Simulation summary

ordered W0.5Mo0.5S2, nanosheet, biaxially strained in plane by +0.5%
functional: PBE
remark: without LO-TO splitting
highest Γ-point phonon frequency: 445 cm-1

CsCl-type CsI (space group Pm-3m)
functional: PBE
remark: without LO-TO splitting
highest Γ-point phonon frequency: 46 cm-1
measured: highest zone-centre phonon 63.7 cm⁻¹ (give or take 1.7)

ordered In0.5Ga0.5P (space group P3m1, no. 156), under biaxial strain of -4.5% in the (0001) plane
functional: r2SCAN
remark: without LO-TO splitting
highest Γ-point phonon frequency: 395 cm-1
measured: unstrained In0.5Ga0.5P (alloy, F-43m): highest zone-centre phonon 372 cm⁻¹ (infrared transmission)

ordered In0.75Ga0.25H3 (space group R-3m, no. 166)
functional: LDA
remark: without LO-TO splitting
highest Γ-point phonon frequency: 1675 cm-1

HgTe (mercury(II) telluride) (space group F-43m, no. 216)
functional: PBEsol
remark: without LO-TO splitting
highest Γ-point phonon frequency: 111 cm-1
measured: HgTe (zinc blende, F-43m): highest zone-centre phonon 116 cm⁻¹ (film, 1.5 K, resonant Raman scattering)

SnSi4C5 (space group R3m), at 12 GPa
functional: PBE
remark: without LO-TO splitting
highest Γ-point phonon frequency: 968 cm-1

bulk Janus 3R-MoSSe
functional: PBE+D3(BJ)
remark: without LO-TO splitting
highest Γ-point phonon frequency: 437 cm-1
measured: MoSSe (P3m1): highest zone-centre phonon 442 cm⁻¹ (film, 1 layer, 10 K, Raman)

rhombohedral double perovskite Ba2BiSbO6, under biaxial strain of +1.6% in the (10-10) plane
functional: MACE-MPA-0 (machine-learned potential)
remark: without LO-TO splitting
highest Γ-point phonon frequency: 647 cm-1

MgCdW2O6 (space group R3)
functional: PET-OMAD-S (machine-learned potential)
remark: without LO-TO splitting
highest Γ-point phonon frequency: 689 cm-1

ordered TlSn0.5Ge0.5Cl3 (space group P4/mmm, no. 123)
functional: PET-MAD-S 1.6 (machine-learned potential)
remark: without LO-TO splitting
highest Γ-point phonon frequency: 249 cm-1

C11b Cr2Al (space group I4/mmm)
functional: PBEsol
remark: without LO-TO splitting
highest Γ-point phonon frequency: 395 cm-1

TiWNiCu (space group P4mm)
functional: PET-OMat-S (machine-learned potential)
remark: without LO-TO splitting
highest Γ-point phonon frequency: 275 cm-1

NaCl (common salt), uniaxial [001] strain of -1%
functional: PET-MAD-S 1.6 (machine-learned potential)
remark: without LO-TO splitting
highest Γ-point phonon frequency: 189 cm-1
measured: NaCl (Fm-3m): highest zone-centre phonon 164 cm⁻¹ (film, far-infrared transmission)

CuPt-ordered Ga0.5Al0.5As
functional: r2SCAN
remark: without LO-TO splitting
highest Γ-point phonon frequency: 364 cm-1

Ti2NBr (space group P-6m2, no. 187), under biaxial strain of +1% in the (0001) plane
functional: PET-OMat-S (machine-learned potential)
remark: without LO-TO splitting
highest Γ-point phonon frequency: 417 cm-1

LaFeSi (space group P4/nmm, no. 129), uniaxial [110] strain of -1%
functional: MACE-MPA-0 (machine-learned potential)
remark: without LO-TO splitting
highest Γ-point phonon frequency: 348 cm-1